crystal, symmetry, case, observed, functional, remark, result
spinel Mg2GeO4, -, -, volume 10.01 Å³/atom (diffraction), optB88-vdW, -, mean atomic volume 10.4 Å^3/atom
CaSb2SnO6, R3, -, -, DFT-r2SCAN, doubtful, E_f -1.86 eV/atom
antifluorite Mg2C, -, under biaxial strain of +0.75% in the (110) plane, -, DFT-PBEsol, -, E_strained − E_unstrained 1.009 meV per atom; mean in-plane stress (negative in compression) 1.632 GPa
Au2CdGeS2Se2, C2, -, -, DFT-r2SCAN, -, volumetric mass density 6.512 g/cc; average nearest-neighbor distance 2.367 Å; a-axis lattice constant 11.50 Å; unit cell dimension b 6.632 Å; lattice parameter c 6.476 Å; cell angle beta (conventional cell) 124.2 °